Comparing methods with experiment: lattice constant a

### La4Ge3 (I-43d)
| source | value | notes |
|---|---|---|
| lab | 9.356 Å | Th3P4 type |
| lab | 9.356 Å | - |
| r2SCAN | 9.395 Å | calculated |

### CsEuS2 (P63/mmc)
| source | value | notes |
|---|---|---|
| lab | 4.131 Å | - |
| PBEsol | 4.145 Å | calculated |

### Hg3Te2Cl2 (I213)
| source | value | notes |
|---|---|---|
| lab | 9.326 Å | cubic |
| lab | 9.33 Å | cubic |
| HSE06 | 9.575 Å | calculated |
| r2SCAN | 9.459 Å | calculated |

### Yb4As2O (I4/mmm)
| source | value | notes |
|---|---|---|
| lab | 4.562 Å | - |
| HSE06 | 4.475 Å | calculated |